Calculations on Sr2MgSb2 (space group Cmc2_1, #36) with HSE06 hybrid DFT yield a theoretical band gap of 1.41 eV. Calculations on Au3Cu5 (space group Cmmm, #65) (pressure: 3 GPa) with r2SCAN meta-GGA yield an electronic density of states near the Fermi level (within about 0.2 eV) of 0.281 states/eV per atom. With DFT (PBEsol), we obtain for YSc2S3 (space group P-3m1, #164) an E_form of -2.06 eV per atom. Calculations on ReB2-type RuB2 (uniaxially strained by +2% along [0001]) with HSE06 hybrid DFT (remark: without LO-TO splitting) yield a maximum zone-center phonon frequency (no LO-TO splitting) of 700 cm-1. With MS2, we obtain for Ba2TiSnO6 (space group Fm-3m, #225) a theoretical band gap of 3.23 eV. With HSE06 hybrid DFT, we obtain for CaAl2O4 (space group P21/m) (+1.6% biaxial strain in the (001) plane) a cell parameter a of 5.637 Å, a cell length b of 3.827 Å, a lattice constant c of 6.999 Å, a ρ_calc of 3.549 g/cm³, an average nearest-neighbor distance of 1.955 Å and a minimum first-shell distance around O of 1.878 Å. In the lab, CaAl2O4 (P21/m) shows a = 5.556, b = 3.763, c = 7.056 Å (on the paper's own axes). In the lab, unstrained CaAl2O4 (P21/c) shows a density of 2.98 g/cm³. With DFT-LDA, we obtain for LiIrS2 (space group R-3m) an atomic volume of 15.4 Å³ per atom. Calculations on ScSb2 (space group I4/mcm, #140) with HSEsol (remark: without LO-TO splitting) yield a maximum zone-center phonon frequency (no LO-TO splitting) of 271 cm-1. With r2SCAN+SOC, we obtain for HgScAu2Si2 (space group P-6m2, #187) ((0001)-plane biaxial strain: +4.5%, cell clamped out of plane) an electronic density of states near the Fermi level (within about 0.2 eV) of 0.298 states/eV per atom, a strain energy of 49.82 meV per atom and a mean biaxial stress (tension positive) of 7.958 GPa. With r2SCAN meta-GGA, we obtain for Ca4S3Se (space group P4/mmm, #123) (pressure: 0.5 GPa) (remark: without LO-TO splitting) a maximum zone-center phonon frequency (no LO-TO splitting) of 288 cm-1. Calculations on TiNbV4 (space group F-43m, #216) with DFT (PBEsol) yield a lowest q = 0 optical phonon frequency ν_opt (minus sign if imaginary) of 147.6 cm-1. With HSE06 hybrid DFT, we obtain for Mg2CdZnS4 (space group I-42m, #121) (remark: without LO-TO splitting) a maximum zone-center phonon frequency (no LO-TO splitting) of 343 cm-1.